DFT results

- K5SiN3 (space group P-4m2): r²SCAN (remark: the magnetic order is undecided) maximum local magnetic moment 0.18 μB, magnetization 0.01 T, absolute spin polarisation at the Fermi level 19 %, ferromagnetic stabilization energy relative to the lowest competing magnetic order 2 meV per magnetic atom
- Au₃IrOF₄ (space group #2): r²SCAN heat of formation -0.93 eV/atom
- Mo3C2 (space group R-3c): r²SCAN lowest zone-center optical phonon frequency 102 cm⁻¹, frequency of the highest optical mode at q = 0 neglecting LO–TO splitting 670 cm⁻¹
- CaLaCo2N2 (space group P-4m2): r²SCAN heat of formation -0.76 eV/atom
- CuMg₂GaS₄ (space group #82): r²SCAN G-modulus 27 GPa, elastic modulus 72 GPa
- TiV₂O₄ (space group #227): r2SCAN+U K0 181 GPa
- LiMnTe2 (space group Fd-3m): r²SCAN volume per atom 24.0 A^3/atom
- MgBeTe2 (space group I-42d), (103) surface: r2SCAN+rVV10 specific surface energy 0.61 J/m2
- Li₅VP₃ (space group #44): r²SCAN K0 48 GPa
- Y₂MgCo₅Ni₄ (space group #8): r²SCAN magnetization 0.59 T, absolute spin polarisation at the Fermi level 46 %, ferromagnetic stabilization energy relative to the lowest competing magnetic order 10 meV per magnetic atom
- InRuO3 (space group C2/c): r²SCAN magnetic moment per atom 0.00 μB/atom
- Ti₂CN (space group #166): r²SCAN calculated density 5.16 g/cm3, formation energy with respect to competing phases 8 meV atom⁻¹, cohesive energy (E_coh) 6.94 eV/atom, total DOS at the Fermi energy 0.33 per eV per atom
- Pm₃Ag₂ (space group #123): r²SCAN (remark: 4f moments left out) magnetic moment per atom 0.00 μB/atom
- BiMoSbSe₅ (space group #14): r2SCAN+rVV10 calculated density 6.58 g/cm3, formation energy with respect to competing phases 47 meV atom⁻¹, cohesive energy (E_coh) 3.57 eV/atom
- Mg₅B₄ (space group #187): r²SCAN volume per atom 13.7 A^3/atom
- Zr₃PtB₃ (space group #12): r²SCAN calculated density 8.52 g/cm3, formation energy with respect to competing phases 68 meV atom⁻¹, cohesive energy (E_coh) 6.87 eV/atom, total DOS at the Fermi energy 0.38 per eV per atom
- Y₂Cu₂O₅ (space group #11): r2SCAN+U volume per atom 13.8 A^3/atom; vs measured: Y2Cu2O5 (Pna21): volume = 13.05 Å³/atom (diffraction)
- Sr3Cu2Se4 (space group C2/m), no spin: r²SCAN volume per atom 25.3 A^3/atom
- Ag₅BiSeS₃ (space group #4): r2SCAN+rVV10 heat of formation -0.17 eV/atom
- CrVO₃ (space group #148): r2SCAN+U volume per atom 9.9 A^3/atom
- In₂AlAsP₂ (space group #3): r2SCAN+rVV10 volume per atom 24.4 A^3/atom
- V2MnCo3Si2 (space group Pn-3m), (221) surface: r²SCAN specific surface energy 2.65 J/m2
- Ni₁₂Al₁₁Si (102) surface (space group #123), spin-unpolarized: r²SCAN specific surface energy 1.92 J/m2
- AuMoN (space group #12): r²SCAN heat of formation -0.30 eV/atom